DFT results

DFT (r2SCAN) gives K2Li4LaAcAs4 (C2/m) (+0.5% biaxial strain in the (001) plane) a calculated smallest direct gap of 1.329 eV.

HISS gives HfSnS3Se (Pm) (on the lattice of TiSnS3Se) a calculated smallest direct gap of 1.940 eV.

DFT (PBEsol) gives calcium hexafluoroplumbate (Fm-3m) (at 4 GPa) a calculated smallest direct gap of 3.984 eV.

hybrid DFT (HSE06) gives Ba2LaTaO6 (Fm-3m) a calculated smallest direct gap of 4.989 eV.

GW (G0W0 from HSE06) gives tetragonal KN3 (I4/mcm) (-3% uniaxial strain along [100]) a calculated smallest direct gap of 7.703 eV.

r2SCAN+D3(BJ) gives Mg8SeSTe6 (Pm) (+2% uniaxial strain along [010]) a calculated smallest direct gap of 3.115 eV.

GW (G0W0 from HSE06) predicts that LiZrRhSn (F-43m) (-2.25% biaxial strain in the (001) plane) has a calculated smallest direct gap of 2.087 eV.

AM05 gives RbScO2 (P63/mmc) a calculated smallest direct gap of 3.862 eV.

HSE12 predicts that zinc-blende magnesium selenide (F-43m) (-1.2% biaxial strain in the (001) plane) has a calculated smallest direct gap of 3.961 eV. As measured, unstrained MgSe (zincblende, F-43m) has a band gap of 4.0 eV.

hybrid DFT (HSE06) predicts that LaScTa2O8 (C2) has a calculated smallest direct gap of 5.441 eV.

DFT (PBEsol) gives Ba2CdAl2O6 (C2/m) a calculated smallest direct gap of 2.048 eV.

DFT (r2SCAN) gives SnSi3 (P-4m2) a calculated smallest direct gap of 0.690 eV.

vdW-DF-C09 predicts that titanium dioxide-II (Pbcn) has a calculated smallest direct gap of 2.715 eV. As measured, TiO2 (anatase, I41/amd) has a smallest direct gap of 3.98 eV (experiment quoted from earlier work).

DFT (r2SCAN) gives Li2AcBSe3S (Cm) a calculated smallest direct gap of 1.864 eV.

DD-PBE0 predicts that Hg2AsI2 (P-1) (on the lattice of Hg2SbI2) has a calculated smallest direct gap of 2.733 eV.

evGW@r2SCAN predicts that Cu3In3SiSe8 (P-4) has a calculated smallest direct gap of 1.050 eV.

HISS predicts that CsScS2 (P63/mmc) (-4.5% uniaxial strain along [1-100]) has a calculated smallest direct gap of 3.766 eV, an energy relative to the unstrained cell of 13.72 meV/atom and a uniaxial stress, positive in tension of -3.800 GPa.

AM05 predicts that Pb2Hg2Zn3Te7 (R3m) (on the lattice of Cd2Hg2Zn3Te7) has a calculated smallest direct gap of 0.687 eV.

GW (G0W0 from r2SCAN) gives ScTaO4 (I41/a) a calculated smallest direct gap of 5.997 eV.

QSGW gives In2AlGaAs2Sb2 (Pm) a calculated smallest direct gap of 0.775 eV.

DFT (r2SCAN) gives germanium dioxide (Pna21) a calculated smallest direct gap of 4.516 eV. When GeO2 (rutile, P42/mnm) is measured, the band gap is 4.68 eV.

hybrid DFT (HSE06) gives In2Ga4P3Sb3 (P3m1) a calculated smallest direct gap of 0.322 eV.

hybrid DFT (HSE06) predicts that AgAl2S3I (Cm) has a calculated smallest direct gap of 2.935 eV.

DFT (PBEsol) gives silicon diselenide (I-42d) (at 3 GPa) a calculated smallest direct gap of 1.617 eV.

r2SCAN+SOC predicts that chalcopyrite silver aluminum telluride has a calculated smallest direct gap of 1.528 eV. Measurements on AgAlTe2 (I-42d) find a band gap of 2.27 eV.

hybrid DFT (HSE06) gives Sr2HfPtO6 (C2/m) (+1.5% biaxial strain in the (001) plane) a calculated smallest direct gap of 3.479 eV.

hybrid DFT (HSE06) predicts that CuCd2GaS4 (I-4) (on the lattice of CuHg2GaS4) has a calculated smallest direct gap of 1.810 eV.

hybrid DFT (HSE06) predicts that Mg4CdZnS6 (P2/m) has a calculated smallest direct gap of 2.794 eV.

BEEF-vdW gives beta-krypton difluoride (at 2 GPa) a calculated smallest direct gap of 2.799 eV.

hybrid DFT (HSE06) predicts that AgRhSe2 (R3m) (on the lattice of KRhSe2) has a calculated smallest direct gap of 1.067 eV.

hybrid DFT (HSE06) predicts that BiInSe2 (R3m) (on the lattice of YInSe2) has a calculated smallest direct gap of 0.577 eV.

hybrid DFT (HSE06) predicts that BaSrPt2O6 (Amm2) (on the lattice of BaCaPt2O6) has a calculated smallest direct gap of 2.635 eV.